DFT results

formula, space group, case, lab value, theory, remark, result
GeMgSr, #62, -, -, DFT-r2SCAN, -, "G_VRH 34.31 GPa; Hill Young's modulus EH 81.67 GPa; ν (Hill average) 0.190; longitudinal wave speed cL in a polycrystal 4.750 km s⁻¹; speed of sound (shear waves, polycrystal) 2.938 km s⁻¹"
orthorhombic perovskite KNbO3, -, (001) plane strained biaxially by -1.2%, -, DFT-HSE06, -, calculated bandgap energy 3.46 eV
BCo2, #140, -, "saturation moment per atom = 0.5222 μB (single crystal, easy-axis spontaneous magnetization from Arrott-Belov plots)", HSEsol, -, magnetic moment 0.96 Bohr magnetons per atom
P3SiTa2, #115, -, -, TM, doubtful: it includes the strain energy of another functional's geometry, formation energy per atom -0.69 eV per atom
AuCd5, P-62m, -, -, DFT (LDA), -, mean atomic volume 18.6 A^3/atom
Mg2O4Si, #164, -1.2% strain applied along the [1-100] axis, -, DFT-r2SCAN, -, E(ε) − E(0) 0.708 meV atom⁻¹; stress along the uniaxial loading direction (positive for tension) -1.842 GPa
Pd7In, I4/mmm, -, -, DFT-PBEsol, -, bulk elastic modulus 189 GPa
Cd2HgS2Se, #44, -, -, DFT-r2SCAN, -, mean atomic volume 26.7 A^3/atom
Ag3FO4S, #215, -, -, TM, -, reciprocal of the direction-averaged inverse hole effective mass 1.368 m₀
Ag2BaF8Ti, #10, at 2 GPa, -, DFT-PBEsol, -, static dielectric constant κ 10.8
Cu4KNb2S8Tl, #6, (100) plane strained biaxially by +2%, -, DFT-r2SCAN, without LO-TO splitting, highest-frequency Γ mode without LO–TO splitting 443 cm⁻¹
O8SeTe3, #5, -, O8SeTe3 (P-1): volume = 14.64 Å³/atom (diffraction), r²SCAN+D3(BJ)-ATM, -, mean atomic volume 14.5 A^3/atom